At the r2SCAN, of the electrons alone, at long wavelengths level, CsLiZnSe₂ (I4̄m2) shows a birefringence of 0.146 and a refractive index of 2.183.
At the HSE06, of the electrons alone, at long wavelengths level, HfSiO₄ (I4₁/amd) shows a birefringence of 0.056 and a refractive index of 1.880.
At the r2SCAN, of the electrons alone, at long wavelengths level, ScC₂O₃ (C2/m) shows a birefringence of 0.265 and a refractive index of 1.912.
According to r2SCAN, of the electrons alone, at long wavelengths, Ba₂H₃I (P3̄m1) has a birefringence of 0.048 and a refractive index of 2.055.
According to r2SCAN, of the electrons alone, at long wavelengths, KAuSe2 (P4/mbm) has a birefringence of 1.202 and a refractive index of 2.730.
According to r2SCAN, of the electrons alone, at long wavelengths, 2H-MoSe₂ has a birefringence of 1.395 and a refractive index of 3.592. Experiment gives it a size of the birefringence of 1.44 (layered, uniaxial, at 1550 nm, optically negative, spectroscopic ellipsometry) and a refractive index of 4.93 (2H, at 590 nm, Kramers-Kronig reflectivity).
According to r2SCAN, of the electrons alone, at long wavelengths, Na7TaAs4 (P-43m) has a birefringence of 0.000 and a refractive index of 2.386.
At the r2SCAN, of the electrons alone, at long wavelengths level, LiBaBr₃ (Ama2) shows a birefringence of 0.027 and a refractive index of 1.833.